Simulation summary

Compound & Symmetry & Case & Theory & Remark & Result & observed \\
\hline
ordered Ge$_{1.5}$Sn$_{0.5}$SiN$_{4}$ & #166 & - & r²SCAN & - & maximum phonon frequency at Γ (simulation cell) 864.0 cm-1; ΔE$_{mix}$ vs. R$\bar{3}$m Ge$_{3}$Si$_{3}$N$_{8}$ and R$\bar{3}$m Ge$_{3}$Sn$_{3}$N$_{8}$ 81.70 meV atom⁻¹ & - \\
Pb2SeTe & R-3m & (11-20) surface, 6.6 Å film & BLYP & - & ionisation energy 4.1 eV & - \\
intermetallic ScCd$_{3}$ & #194 & - & PBE & - & a-axis length 6.409 Å; lattice parameter c 4.895 Å; theoretical density 7.290 g/cm^3; mean distance to the closest neighbouring atom 3.067 Å; minimum interatomic distance 3.067 Å & a = 6.33, c = 4.853 Å (diffraction) \\
intermetallic Li$_{2}$AuGa & #216 & neutral lithium antisite on the gallium site (Li$_{Ga}$), supercell size: 32 atoms, reference: pure elements & LDA & doubtful: it includes the strain energy of another functional's geometry & energy of formation 0.6 eV & - \\
ordered TiGe$_{0.5}$Si$_{1.5}$ & #5 & (100) slab, 4.2 Å slab & vdW-DF-C09 & - & mean density of states in a window of roughly ±0.2 eV centred on E$_{F}$ 0.600 states/eV per atom & - \\
tetragonal GeO$_{2}$ & - & - & r2SCAN+D3(BJ)-ATM & - & atomic volume 9 Å³/atom & volume = 9.23 Å³/atom (diffraction) \\
Ti5NbRu6 & I4/mmm & Hf substituting for Ti (site 3 of 3), 20% Hf & PBEsol & - & mean density of states in a window of roughly ±0.4 eV centred on E$_{F}$ 0.534 states/eV per atom & - \\
24H-CdI$_{2}$ & - & two-dimensional crystal, 2 monolayers & CHGNet 0.3.0+D3(BJ) (machine-learned potential) & - & cleavage energy 0.2 J/m² & - \\
Nb$_{4}$CN$_{2}$ & #139 & (100) slab, 8.9 Å slab & r²SCAN & - & work function Φ 3.3 eV & - \\
In4GaAs2Bi3 & I-4m2 & - & LDA & doubtful & mean density of states in a window of roughly ±0.2 eV centred on E$_{F}$ 0.138 states/eV per atom & - \\
ordered SnS$_{0.5}$Se$_{0.5}$ & #11 & two-dimensional crystal, 2 monolayers & r2SCAN+rVV10 & - & conduction band minimum below the vacuum level 3.6 eV & - \\
Sn$_{2}$GeSeTe$_{2}$ & #156 & (11$\bar{2}$0) slab, 4.3 Å slab & PBEsol & - & surface energy γ 0.3 J/m² & - \\
tantalum niobium phosphide TaNb$_{2}$P$_{3}$ & #43 & - & r²SCAN & - & formation enthalpy -1.1 eV per atom & - \\
Ga2AlInO6 & Cm & Zn substituting for Ga (4-fold site), 1 in 6 & PBE & - & a-axis length 12.77 Å; b 3.145 Å; lattice parameter c 5.972 Å; average distance from the impurity site to the 4 nearest atoms 1.933 Å; relative change in volume per atom 0.738 % & - \\
molybdenum telluride MoTe$_{2}$ & - & antimony substituting for tellurium (Sb$_{Te}$) in a sheet, 12.5% Sb substitution & PBEsol & doubtful & work function Φ 5.0 eV & - \\
MoAsP & #8 & - & revPBE & doubtful: it includes the strain energy of another functional's geometry & ΔE$_{mix}$ vs. C2/m MoP$_{2}$ and C2/m MoAs$_{2}$ 27.44 meV atom⁻¹ & - \\